{"formula": "Cd2ZnS3", "sg": "#119", "case": "+3% biaxial strain in the (001) plane", "xc": "PET-OMat-S (machine-learned potential)", "volume [Å³ per atom]": 24.5}
{"formula": "Ba2SrTi3O9", "sg": "Cmmm", "xc": "PBE", "volume [Å³ per atom]": 12.7}
{"formula": "MnAl", "sg": "#221", "xc": "PBE", "volume [Å³ per atom]": 12.9}
{"formula": "ordered Sn0.5Ge0.5C6", "sg": "#160", "xc": "AM05", "volume [Å³ per atom]": 7.8}
{"formula": "C1b NiMnSb", "case": "+2.4% uniaxial strain along [001]", "expt.": "unstrained NiMnSb (F-43m): volume = 17.35 Å³/atom (diffraction)", "xc": "CHGNet 0.3.0 (machine-learned potential)", "volume [Å³ per atom]": 17.4}
{"formula": "ordered Cd0.5Zn0.5Se", "sg": "#156", "xc": "r²SCAN", "volume [Å³ per atom]": 25.8}
{"formula": "Bi2FeAlO6", "sg": "Pmm2", "case": "+2% biaxial strain in the (001) plane", "xc": "rev-vdW-DF2", "remark": "not the ground state", "volume [Å³ per atom]": 13.0}
{"formula": "K2SrH2Br2", "sg": "P4/mmm", "xc": "PBE+D3", "volume [Å³ per atom]": 31.8}
{"formula": "Co3Pd", "sg": "#12", "case": "spins ferromagnetic", "xc": "PBEsol", "volume [Å³ per atom]": 11.6}
{"formula": "AuPdSn2", "sg": "#162", "case": "at 6 GPa", "xc": "PBEsol", "volume [Å³ per atom]": 19.9}
{"formula": "PdPt2", "sg": "P63/mmc", "xc": "PBE", "volume [Å³ per atom]": 15.8}
{"formula": "ordered Mg0.4Zn0.6O", "sg": "#119", "xc": "rigid-ion Morse (force field)", "volume [Å³ per atom]": 11.8}